[MACE-MPA-0 (machine-learned potential)] Hg4Sn2S5Te in P3m1, at 1 GPa: V/N = 23.5 Å3/atom
[GFN1-xTB (tight binding)] Ti2CN in P4/mmm: V/N = 9.5 Å3/atom
[PBEsol] Sn9Si7 in Cm, +1.2% biaxial strain in the (001) plane: V/N = 28.1 Å3/atom
[MACE-MPA-0 (machine-learned potential)] RuCuAl in P3m1, at 9 GPa: V/N = 12.8 Å3/atom
[MEAM (force field)] MnFe in P4/mmm: V/N = 12.1 Å3/atom
[PBEsol] Re2CoGa in Fm-3m: V/N = 13.1 Å3/atom
[PBE+D3(BJ)] MoReS2Te2 in P3m1, uniaxial [0001] strain of -0.8%: V/N = 19.9 Å3/atom
[PBE] ScInN2 in Cm: V/N = 15.3 Å3/atom
[PBE+D3] α-CsPbI3 in Pm-3m: V/N = 50.5 Å3/atom; vs experiment: CsPbI3 (Pnma): volume 44.39 Å³/atom (293 K, diffraction)
[MACE-MPA-0 (machine-learned potential)] Ge2Si5 in Cm, at 1 GPa: V/N = 20.9 Å3/atom
[PBE+U] Rb3Co2F7 in Fmm2: V/N = 16.4 Å3/atom
[PBE+D3(BJ)] NbPtS4 in P2/m: V/N = 18.8 Å3/atom
[SevenNet-0 (machine-learned potential)] InGaPAs in P3m1: V/N = 24.9 Å3/atom
[PBEsol] TiCrC2 in R-3m, uniaxial [0001] strain of -2.4%: V/N = 8.8 Å3/atom
[PBE] B20 NiSi in P213, -1.5% uniaxial strain along [111]: V/N = 11.5 Å3/atom; vs experiment: unstrained NiSi (Pnma): volume 12.10 Å³/atom (diffraction)
[PBE] Co2NiIn in I4/mmm: V/N = 13.2 Å3/atom
[PET-OMAD-S (machine-learned potential)] CuAl3 in Pm-3m: V/N = 14.7 Å3/atom
[r2SCAN] Be2C in Fm-3m: V/N = 6.8 Å3/atom; vs experiment: volume 6.77 Å³/atom (diffraction)
[PBEsol] sphalerite ZnSe: V/N = 22.4 Å3/atom; vs experiment: volume 22.76 Å³/atom (diffraction)
[vdW-DF2] Ga4Sb3Bi in Cm, Cm order with 46% unlike pairs: V/N = 34.8 Å3/atom
[r2SCAN] Sn3Ge4Si3 in Cm, under biaxial strain of +2% in the (11-20) plane: V/N = 26.1 Å3/atom
[PBEsol] VO2 in I4/mmm, under biaxial strain of +0.5% in the (100) plane: V/N = 23.1 Å3/atom; vs experiment: unstrained VO2 (P21/c): volume 9.79 Å³/atom (diffraction)
[PET-OMat-S (machine-learned potential)] Si2GeO6 in C2: V/N = 13.6 Å3/atom
[LDA] CoNi3GeSi3 in Pm, under biaxial strain of +1.2% in the (001) plane: V/N = 11.9 Å3/atom